- VMoTe₄ (P6̄m2): rev-vdW-DF2 net spin moment 0.15 μB per atom
- Pb2FeTaO6 (P4/mmm), +1.8% shear strain between [110] and [001]: GGA-PBEsol (remark: not the ground state) net spin moment 0.38 μB per atom
- YGdSi₄ (I4̄m2), +3.38% shear strain between [001] and [100]: WC net spin moment 1.13 μB per atom
- PtCo₄Ge (P6̄m2), on the lattice of Co4NiGe: LDA net spin moment 0.70 μB per atom
- Pt₉Fe (P6̄m2): GGA-PBE net spin moment 0.38 μB per atom
- Mn₂Sb₂Te₅ (P3̄m1), +1.5% shear strain between [1-100] and [0001]: rev-vdW-DF2 net spin moment 1.08 μB per atom
- FeCoPtNi (Pmmm): GGA-PBE net spin moment 1.42 μB per atom [experiment: Fe0.25Co0.25Ni0.25Pt0.25 (alloy, Fm-3m): saturation moment per atom = 1.456 μB (50 K, isothermal magnetization curve)]
- VZrN₂ (P4/mmm), +2.25% uniaxial strain along [110]: GGA-PBEsol net spin moment 0.24 μB per atom
- CrNb3S6 (P6322), +1.5% biaxial strain in the (10-10) plane: GGA-PBEsol (remark: doubtful) net spin moment 0.30 μB per atom [experiment: unstrained CrNb3S6 (P6322): saturation moment per atom = 0.27 μB (magnetometry)]
- KCo4Ge2 (I4/mcm): GGA-PBE net spin moment 0.74 μB per atom
- Ba2NiCo2O6 (R-3m): r²SCAN net spin moment 0.00 μB per atom
- MoVCl₆ (P3̄1m): r²SCAN net spin moment 0.62 μB per atom
- Pb₂AsVO₆ (Pmm2): GGA-PBE net spin moment 0.02 μB per atom
- Cu₂NiCo₂ (R3m), -1.5% biaxial strain in the (0001) plane: LAK net spin moment 0.85 μB per atom
- CrTe₂, 2D slab, +1.6% uniaxial strain along a shortest lattice vector, other dimensions held: r²SCAN net spin moment 0.83 μB per atom
- GaFe₂ (Cmmm): LAK net spin moment 0.00 μB per atom
- Na2Mn2PAs (P4mm), spins alternating (100) planes: AM05 net spin moment 0.00 μB per atom
- BiAlFe₆N₂ (Fm3̄m): GGA-PBEsol net spin moment 1.06 μB per atom
- Mn₇NaO₇F (P3m1), -1.6% uniaxial strain along [0001]: GGA-PBEsol (remark: not the ground state) net spin moment 2.19 μB per atom
- MoReTe4 (P-6m2): LDA net spin moment 0.01 μB per atom
- V₂CrInO₈ (C2/m): GGA-PBE net spin moment 0.25 μB per atom
- Sn₂Ni₄Gd (P4₂/mnm): PBE+U net spin moment 0.00 μB per atom
- Ni2In-type NiFeGe: LDA net spin moment 0.50 μB per atom
- Ru₂BiLaO₆ (R32), at 7.5 GPa: GGA-PBEsol net spin moment 0.20 μB per atom